First-principles data

GFN1-xTB (tight binding) predicts that SnSi6Ge7 in R3m (-1% uniaxial strain along [0001]) (remark: doubtful: the gap is so narrow that the bands may be crossed or inverted) has a calculated smallest direct gap of 0.627 eV.

PW91 predicts that a 2D form of ordered Sn0.75Ge0.25S2 (+3% uniaxial strain along a shortest lattice vector) has a calculated smallest direct gap of 1.175 eV.

When Mg3P2 (Ia-3) is measured, the band gap is 1.6 eV (approximate value). HSE06@PBE gives Mg3P2 in Pn-3m a calculated smallest direct gap of 1.927 eV.

PBE0 predicts that Zn3S2Se in P3m1 (at 3 GPa) has a calculated smallest direct gap of 3.650 eV.

PBE+D3(BJ) gives GaB3N2P2 in Pmm2 a calculated smallest direct gap of 0.595 eV.

revTPSS predicts that InGa3PAs3 in Pm (-2.25% uniaxial strain along [010]) has a calculated smallest direct gap of 0.273 eV.

GGA-PBE gives ordered Ge0.25Si0.75 in Cm (+2% uniaxial strain along [001]) a calculated smallest direct gap of 0.390 eV.

PBE+D3(BJ) gives alpha-LiAlO2 in R-3m (+1% uniaxial strain along [0001]) a calculated smallest direct gap of 6.495 eV.

TPSS predicts that TaNbSb2O10 in Pm has a calculated smallest direct gap of 1.865 eV.

Experimentally, PbO (P4/nmm) has a smallest direct gap of 2.84 eV (300 K, optical absorption). HSE gives tetragonal PbO a calculated smallest direct gap of 3.273 eV.

PBE0@PBE predicts that Li2TeO3 in Cc (-0.5% biaxial strain in the (100) plane) has a calculated smallest direct gap of 4.939 eV.

As measured, GaAs (F-43m) has a band gap of 1.42 eV (zincblende, 297 K, earlier measurement quoted from literature). HSE gives GaAs a calculated smallest direct gap of 1.014 eV.

In the lab, unstrained InS (β, orthorhombic) shows a smallest direct gap of 2.58 eV. r2SCAN0 gives InS in C2/m (+0.5% biaxial strain in the (001) plane) a calculated smallest direct gap of 2.913 eV.

Experiment gives CuBr (cubic, F-43m) a band gap of 2.94 eV (293 K). optB88-vdW gives CuBr-IV a calculated smallest direct gap of 1.142 eV.

GGA-PBE gives a 2D form of ordered HfSe1.5S0.5 (-0.8% uniaxial strain along a shortest lattice vector) a calculated smallest direct gap of 0.652 eV.

r²SCAN gives LuCuNI in P3m1 a calculated smallest direct gap of 1.649 eV.

PBE0 predicts that ZrPtGe in F-43m (at 6 GPa) has a calculated smallest direct gap of 3.269 eV.

Experimentally, Ga0.75Al0.25As (alloy, F-43m) has a band gap of 1.81 eV (film, 300 K, direct, reflectivity). GW (G0W0 from PBE) gives Ga3AlAs4 in Amm2 (at 4 GPa) a calculated smallest direct gap of 1.562 eV.

GW (G0W0 from PBEsol) gives ordered Ge0.5Sn0.5O2 in Cmmm a calculated smallest direct gap of 2.126 eV.

Experiment gives unstrained CdGa2Se4 (I-4) a smallest direct gap of 2.41 eV (optical absorption). HSE06@PBE predicts that defect chalcopyrite CdGa2Se4 in I-4 (-0.75% biaxial strain in the (110) plane) has a calculated smallest direct gap of 2.255 eV.

GGA-PBE gives Pb4SSeTe2 in C2/m a calculated smallest direct gap of 0.662 eV.

Measurements on unstrained SiO2 (P42/mnm) find an optical gap of 8.75 eV (single crystal, 290 K, optical absorption threshold). HSE06+D3(BJ)-ATM predicts that orthorhombic tridymite (SiO2) in C2221 (+3% uniaxial strain along [010]) has a calculated smallest direct gap of 7.316 eV.

HSE06@PBE predicts that Zn4GeSiO8 in P3m1 has a calculated smallest direct gap of 3.836 eV.

GGA-PBE gives SnZrSe4 in I-4 (+3% biaxial strain in the (001) plane) a calculated smallest direct gap of 1.085 eV.

HSE06@PBE predicts that K2ZnSiSe4 in I-4 (on the lattice of K2CdSiSe4) has a calculated smallest direct gap of 2.831 eV.

HSE predicts that AlB3P4 in Pmm2 has a calculated smallest direct gap of 0.812 eV.

PBE0 gives HfGeSi2O8 in P3m1 a calculated smallest direct gap of 6.595 eV.

PBE0@PBE gives InLiP2O6 in C2 a calculated smallest direct gap of 4.846 eV.

rSCAN predicts that ordered GaP0.875As0.125 in R3 (+1% biaxial strain in the (0001) plane) has a calculated smallest direct gap of 0.328 eV.

As measured, Ga2Se3 (Cc) has a band gap of 2.28 eV (optical absorption edge). HSE06@PBE predicts that beta-Ga2Se3 in Cc has a calculated smallest direct gap of 1.951 eV.

HSE03 gives SnSi5C6 in P3m1 (+2.25% biaxial strain in the (0001) plane) a calculated smallest direct gap of 3.217 eV.

HSE06@PBE gives MoSeTe in P-6m2 (-4.5% biaxial strain in the (0001) plane, other dimensions held) a calculated smallest direct gap of 1.211 eV.